- cubic Mn3SnC (#221): DFT-PBE net magnetic moment 0.6 μB per atom [measured: saturation moment per atom 0.42 μB (perovskite, ferromagnetic, per Mn atom)]
- tetragonal IrCo2Al (#123): DFT (LDA) (remark: doubtful) net magnetic moment 0.1 μB per atom
- cubic Mg7Mn (#225): r2SCAN+rVV10 (remark: not the ground state) net magnetic moment 0.5 μB per atom
- hexagonal GdNi5 (#191), -1.5% [11-20] uniaxial strain: DFT-PBEsol net magnetic moment 1.4 μB per atom [measured: unstrained GdNi5 (P6/mmm): saturation moment per atom 1.087 μB (polycrystal, 2 K, SQUID magnetometry up to 7 T)]
- rhombohedral NiO (#166), (0001)-plane biaxial strain: +3%: DFT (r2SCAN) net magnetic moment 0.0 μB per atom
- Ag2CdMnCl6 (R3): DFT-PBE net magnetic moment 0.5 μB per atom
- cubic MnAuSb (#216), using the MnPtSb cell parameters: DFT (r2SCAN) net magnetic moment 1.6 μB per atom
- B2 CoFe (#221): DFT-PBE net magnetic moment 2.3 μB per atom [measured: saturation moment per atom 2.4 μB (nearly complete atomic order)]
- Fe2CoPt2Ir3 (Pmm2): DFT (r2SCAN) net magnetic moment 1.1 μB per atom
- tetragonal Ba2FeNbO6 (#123), ↑↓↑↓ spin stacking of (001) planes: DFT-PBE net magnetic moment 0.0 μB per atom
- hexagonal CeAuSn (#186), +2% [0001] uniaxial strain: DFT-PBEsol net magnetic moment 0.3 μB per atom
- Fe2Co3Ni3 (Pmmm): PW91 net magnetic moment 1.5 μB per atom
- tetragonal Fe3Pt2Co3 (#115), (001)-plane biaxial strain: +1%: revPBE net magnetic moment 1.8 μB per atom
- rhombohedral MnFeTi2O6 (#146): DFT (r2SCAN) (remark: not the ground state) net magnetic moment 0.9 μB per atom
- orthorhombic Co2Ni5 (#71), +1% [100] uniaxial strain: DFT-PBEsol net magnetic moment 0.9 μB per atom
- cubic MnCoFe4O8 (#216): PBE+U net magnetic moment 0.9 μB per atom [measured: Co0.5Mn0.5Fe2O4 (Fd-3m): saturation moment per atom 0.53 μB (nanostructure, 4.2 K, VSM to 12 T)]
- rhombohedral Y3Mn2Sb3O14 (#166): DFT (r2SCAN) net magnetic moment 0.0 μB per atom
- hexagonal CoAg (#187), -3.6% [1-100] uniaxial strain: DFT (LDA) net magnetic moment 0.8 μB per atom
- rhombohedral LaTiAl2O6 (#155), using the LaYAl2O6 cell parameters: DFT-PBE net magnetic moment 0.1 μB per atom
- 1T-VSe2: DFT-PBE net magnetic moment 0.3 μB per atom
- Ni (Fm-3m): DFT-PBE net magnetic moment 0.6 μB per atom [measured: saturation moment per atom 0.62 μB (ground state)]
- cubic WMn2Al (#225): WC net magnetic moment 0.2 μB per atom
- rhombohedral YCrO3 (#167): DFT (LDA) net magnetic moment 0.0 μB per atom
- trigonal Cd5MnS5Se (#156), at 0.5 gigapascals: r2SCAN+rVV10 net magnetic moment 0.4 μB per atom